Computed values

Q: What does WC give for SiMo4Ge7 [Pm]?
A: The density of states within about 0.4 eV of the Fermi energy is 0.139 states/eV per atom.

Q: What does optB88-vdW give for BN [Fmm2] (-3.6% biaxial strain in the (010) plane, other dimensions held) (remark: without LO-TO splitting)?
A: The highest phonon wavenumber at q = 0 (without LO–TO splitting) is 1569 cm^-1.
In the lab, unstrained BN (hexagonal, AA' stacking, P63/mmc) shows a highest zone-centre phonon of 1366 cm⁻¹ (Raman spectroscopy).

Task: estimate the r2SCAN+rVV10 result for MoTi [R-3m, rhombohedral].
Answer: computed band gap E<sub>g</sub> 0.00 eV

Q: What does PBEsol give for Al<sub>2</sub>Ni [I4/mmm, tetragonal] (biaxially strained by -0.5% in the (001) plane) (remark: without LO-TO splitting)?
A: The highest phonon wavenumber at q = 0 (without LO–TO splitting) is 451 cm^-1.

Task: estimate the PBE result for zinc metasilicate (ZnSiO<sub>3</sub>) [R32, rhombohedral] (remark: doubtful: it includes the strain energy of another functional's geometry).
Answer: E<sub>form</sub> -1.97 eV atom⁻¹
In the lab, ZnSiO3 (phase not stated) shows a formation enthalpy of -1260 kJ/mol (298 K).

Q: What does PBE give for VReIr6 [P-6m2] (-1.5% biaxial strain in the (10-10) plane)?
A: The density of states within about 0.2 eV of the Fermi energy is 0.651 states/eV per atom, the strain energy E<sub>s</sub> is 14.87 meV atom⁻¹ and the avg. in-plane stress (+ = tension) is -11.42 GPa.

Q: What does r2SCAN give for ordered Ga<sub>0.5</sub>Al<sub>0.5</sub>N [P3m1, trigonal]?
A: The longitudinal sound velocity v<sub>l</sub> (polycrystalline) is 8.797 km s⁻¹, the transverse wave speed c<sub>T</sub> in a polycrystalline solid is 5.076 km s⁻¹ and the θ<sub>D</sub> from the mean sound velocity is 756.8 K.

Task: estimate the r2SCAN result for Ag2NiInF7 [Imma].
Answer: largest atomic spin magnetic moment 1.760 μ_B

Q: What does PBEsol give for ordered Ga<sub>0.625</sub>Al<sub>0.375</sub>N [Cm, monoclinic] (+1.5% strain applied along the [001] axis)?
A: The effective mass of electrons is 0.22 m_e.

Task: estimate the r2SCAN result for MgZn2O3 [Cm].
Answer: computed minimum direct energy gap 1.964 eV
When MgZn2O3 (alloy, P63mc) is measured, the band gap is 3.99 eV (film, optical transmission).

Q: What does PBEsol give for a 2D sheet of V<sub>2</sub>GeO<sub>2</sub>?
A: The density of states within about 0.2 eV of the Fermi energy is 0.866 states/eV per atom, the spin polarization near the Fermi level is 51.08 % and the largest atomic spin magnetic moment is 0.934 μ_B.

Task: estimate the PET-OMat-S (machine-learned potential) result for 4H-copper (+0.5% strain applied along the [11-20] axis).
Answer: strain energy E<sub>s</sub> 0.120 meV atom⁻¹ and tension-positive uniaxial stress 0.655 GPa

Q: What does PBEsol give for cinnabar-type HgTe [P3121]?
A: The E<sub>form</sub> is -0.06 eV atom⁻¹.
As measured, HgTe (cubic, F-43m) has a formation enthalpy of -32.2 kJ/mol (298 K).

Q: What does PBEsol give for PtVSi [F-43m, cubic] (in the VCoSi lattice)?
A: The total magnetic moment per atom is 0.22 μB/atom.

Task: estimate the PBEsol result for hexagonal gallium(III) nitride (+1% biaxial strain in (0001), no Poisson relaxation).
Answer: computed band gap E<sub>g</sub> 1.79 eV
In experiments on unstrained GaN (wurtzite, P63mc), the band gap is 3.42 eV (300 K).

Task: estimate the LDA result for ordered PbS<sub>0.5</sub>Se<sub>0.5</sub> [R-3m, rhombohedral].
Answer: shear modulus (VRH average) 35.64 GPa, Young's modulus (Voigt–Reuss–Hill average) 89.71 GPa, elastic constant C<sub>11</sub> 107.4 GPa, elastic constant C<sub>12</sub> 31.18 GPa and elastic constant C<sub>13</sub> 47.63 GPa

Task: estimate the PBEsol result for GST124 (GeSb<sub>2</sub>Te<sub>4</sub>) [I-4m2, tetragonal].
Answer: D<sub>calc</sub> 6.392 g/cm³, mean distance to the closest neighbouring atom 2.966 Å, cell parameter a 6.015 Å, lattice constant c 11.87 Å and average first-shell bond length around the Te site 3.003 Å
In the lab, GeSb2Te4 (stable, layered, R-3m) shows a density of 6.467 g/cm³ (calculated from lattice parameters).

Q: What does HSE06 give for FeTiSr<sub>2</sub>O<sub>6</sub> [Fm-3m, cubic] (remark: doubtful: the run may have ended in a false, metastable or unconverged electronic or spin state)?
A: The largest atomic spin magnetic moment is 1.740 μ_B.

Task: estimate the PBE+D3(BJ) result for Al<sub>3</sub>P<sub>2</sub>As [I-4m2, tetragonal].
Answer: K<sub>0</sub> 83 GPa

Task: estimate the PBEsol result for B1 zinc(II) oxide.
Answer: computed minimum direct energy gap 2.216 eV
In the lab, ZnO (P63mc) shows a band gap of 3.37 eV (300 K).

Q: What does optB88-vdW give for NiCo<sub>2</sub>Si<sub>6</sub> [I4/mmm, tetragonal]?
A: The density of states within about 0.2 eV of the Fermi energy is 0.256 states/eV per atom.

Task: estimate the PBEsol result for Ni<sub>6</sub>GeSi<sub>5</sub> [Pmm2, orthorhombic].
Answer: cell parameter a 3.022 Å, b lattice parameter 3.265 Å, lattice constant c 14.08 Å, D<sub>calc</sub> 6.753 g/cm³, mean distance to the closest neighbouring atom 2.323 Å and shortest Si–neighbor distance in the first coordination shell 2.310 Å

Q: What does SevenNet-l3i5 (machine-learned potential) give for ZrFeN<sub>2</sub>Cl [F222, orthorhombic]?
A: The highest Gamma-point phonon wavenumber of the calculated cell is 849.2 cm^-1.

Task: estimate the PET-OMAD-S (machine-learned potential) result for HfTi<sub>2</sub>CN<sub>2</sub> [P3m1, trigonal].
Answer: K<sub>0</sub> 250 GPa